Computed values

* GdTiO3 (space group Pm-3m): MACE-MPA-0 (machine-learned potential) (remark: without LO-TO splitting) top optical phonon 614 cm⁻¹
* ilmenite-type LN (space group R-3), 4 GPa: DFT (PBEsol) (remark: without LO-TO splitting) top optical phonon 784 cm⁻¹ [experiment: LiNbO3 (R-3) at ambient pressure: highest zone-centre phonon 738 cm⁻¹ (powder, Raman scattering)]